A two-dimensional (2D) nanosheet of ordered VSe1.5Te0.5 was studied in HSE06 (remark: doubtful: the run may have ended in a false, metastable or unconverged electronic or spin state), where its largest spin moment on one atom equals 1.649 μB.
tetragonal Mn2PtNi9 (P4/mmm, tetragonal) was studied in SCAN, where its density of states within about 0.4 eV of the Fermi level equals 0.776 states/eV per atom, its spin polarisation near the Fermi level equals -49.12 % and its largest spin moment on one atom equals 3.643 μB.
MoAsI (R3m) (+2% uniaxial strain along [1-100]) was studied in LDA, where its volume equals 21.4 Å³/atom.
trigonal Mg2ZnO3 (P-3m1, trigonal) (+2% (0001) biaxial strain) was studied in BLYP (remark: doubtful), where its hole mass (harmonic mean over directions) equals 2.496 m_e.
cubic Li2PdAl (F-43m, cubic) was studied in PBEsol, where its volume equals 13.9 Å³/atom. Experiment gives Li2PdAl (F-43m) a volume of 13.72 Å³/atom (diffraction).
Within rev-vdW-DF2, WMo3S6Te2 (Imm2) is found to have a calculated smallest direct gap of 0.674 eV.
Ga (I-43d) (+1.6% uniaxial strain along [111]) was studied in r2SCAN, where its lattice constant a equals 5.987 Å, its density equals 6.476 g/cm³, its mean distance to the nearest neighbour equals 2.784 Å, its shortest distance from Ga to its first shell of neighbours equals 2.784 Å, its longest distance from Ga to its first shell of neighbours equals 2.829 Å and its mean transverse strain equals -0.607 %. In experiments on unstrained Ga (orthorhombic, A11, Cmce), the density is 5.907 g/cm³.
Within r2SCAN, orthorhombic Pb3HfSn2O9 (Cmmm, orthorhombic) is found to have a volume of 13.7 Å³/atom.
Within PET-OMat-S (machine-learned potential), trigonal Ni2Ge3 (P-3m1, trigonal) (remark: without LO-TO splitting) is found to have a highest zone-center phonon of 221 cm-1.
GeTiO4 (P-421m) was studied in RPBE, where its hole mass (harmonic mean over directions) equals 1.708 m_e.
orthorhombic ordered In0.5Al0.5As0.5Sb0.5 (Pmm2, orthorhombic) (at a pressure of 2 GPa) was studied in PBEsol, where its density of states within about 0.2 eV of the Fermi level equals 0.387 states/eV per atom.
monoclinic MnFeB8 (P2/m, monoclinic) was studied in rev-vdW-DF2, where its largest spin moment on one atom equals 0.524 μB.
trigonal CdMnTe2 (P3m1, trigonal) (at the lattice parameters of CdZnTe2) was studied in PBEsol, where its largest spin moment on one atom equals 4.781 μB.
Within optB88-vdW, ZrPtSi (F-43m) is found to have a lowest optical phonon at the zone centre (negative if imaginary) of 204.1 cm⁻¹.
Within MACE-MPA-0 (machine-learned potential), InAlPBi (R3m) (-3% biaxial strain in the (0001) plane) is found to have a volume of 28.6 Å³/atom.
orthorhombic ordered In0.5Ga0.5P (Pmn21, orthorhombic) (-2.25% (001) biaxial strain) was studied in GW (G₀W₀@PBE), where its calculated band gap equals 1.52 eV. In experiments on unstrained In0.5Ga0.5P (alloy, F-43m), the band gap is 1.9 eV (295 K).
Y2InN3 (P-3m1) was studied in LDA, where its volume equals 13.4 Å³/atom.
orthorhombic MgSc2HfO6 (Imm2, orthorhombic) was studied in PBE (remark: doubtful), where its hole mass (harmonic mean over directions) equals 1.410 m_e.
Within PBE, Pb2HfTiO6 (Pmm2) is found to have a lowest optical phonon at the zone centre (negative if imaginary) of -45.45 cm⁻¹, a mean electronic relative permittivity of 6.291 and a long-wavelength refractive index (mean over directions) of 2.508.
Within PW91, rhombohedral KBiTe2 (R-3m, rhombohedral) is found to have a volume of 37.8 Å³/atom.
Within PBE, Y4Ni9Ga5 (R-3m) is found to have a lattice constant a of 5.203 Å and a lattice constant c of 35.36 Å.
Within r²SCAN0, α-trisilicon tetranitride (P31c, trigonal) (+3% (0001) biaxial strain) is found to have a calculated smallest direct gap of 6.699 eV. As measured, unstrained Si3N4 (P31c) has an optical gap of 5.6 eV (powder, diffuse reflectance edge).
orthorhombic Al3B5C (Amm2, orthorhombic) was studied in RPBE (remark: doubtful: it includes the strain energy of another functional's geometry), where its formation energy equals 0.13 eV/atom.
orthorhombic BaPd2SbBi (Pmm2, orthorhombic) (-1.2% (001) biaxial strain) was studied in SevenNet-0 (machine-learned potential), where its volume equals 26.0 Å³/atom.